First-principles data

Task: estimate the r2SCAN meta-GGA result for WCo (space group #221).
Answer: net magnetic moment μ 0.0 Bohr magnetons per atom

Task: estimate the DFT (PBEsol) result for IrPt (space group R-3m) (+3% biaxial strain in the (10-10) plane).
Answer: density of states N(E) averaged over approximately EF ± 0.2 eV 1.436 states/eV per atom, mean Fermi speed 4.487 10⁵ m/s, strain energy Es 40.39 meV/atom and average in-plane stress (σxx + σyy)/2 (tensile > 0) 14.00 GPa

Q: What does r2SCAN meta-GGA give for Ti2S3O (space group #38) (+1.6% axial strain in the [010] direction) (remark: doubtful: it includes the strain energy of another functional's geometry)?
A: The strain energy Es is -0.259 meV/atom.

Q: What does DFT (PBEsol) give for HgZnSSe (space group R3m) (+2% uniaxial strain along [0001])?
A: The average volume per atom is 24 A^3/atom.

Q: What does DFT (PBE) give for Y2ScBN4 (space group I4/mmm)?
A: The density ρ is 4.762 g/cm³, the average nearest-neighbor distance is 1.964 Å, the lattice constant a is 4.827 Å, the unit-cell edge length c is 8.669 Å and the average distance from the B site to its 6 nearest neighbors is 2.123 Å.

Q: What does HSE06@PBE give for ordered AgTa0.5Nb0.5O3 (space group #83)?
A: The calculated lowest direct band-gap energy E_dir is 3.074 eV.

Q: What does DFT (PBEsol) give for CuCo4AlSe8 (space group #216) (-1.5% axial strain along [111] at fixed cross-section)?
A: The calculated lowest direct band-gap energy E_dir is 0.305 eV.

Q: What does DFT (PBEsol) give for Na2MgSn (space group #194) (-1% axial strain in the [0001] direction)?
A: The average volume per atom is 27 A^3/atom.
Measurements on unstrained Na2MgSn (P63/mmc) find a volume of 27.85 Å³/atom (293 K, diffraction).

Q: What does r2SCAN meta-GGA give for RhHgPb4 (space group #97) (+1.5% axial strain along [100] at fixed cross-section)?
A: The density of states N(E) averaged over approximately EF ± 0.2 eV is 0.560 states/eV per atom, the strain energy Es is 1.298 meV/atom and the tension-positive uniaxial stress is 1.139 GPa.

Q: What does DFT (PBEsol) give for MgIr2O4 (space group #227) (+2% (001) biaxial strain)?
A: The average volume per atom is 12 A^3/atom.

Q: What does rev-vdW-DF2 give for AlBN2 (space group P-6m2)?
A: The average volume per atom is 11 A^3/atom.

Task: estimate the DFT (PBE) result for MoReSe4 (space group P-6m2) (remark: doubtful: it includes the strain energy of another functional's geometry).
Answer: ΔEf -0.4 eV atom⁻¹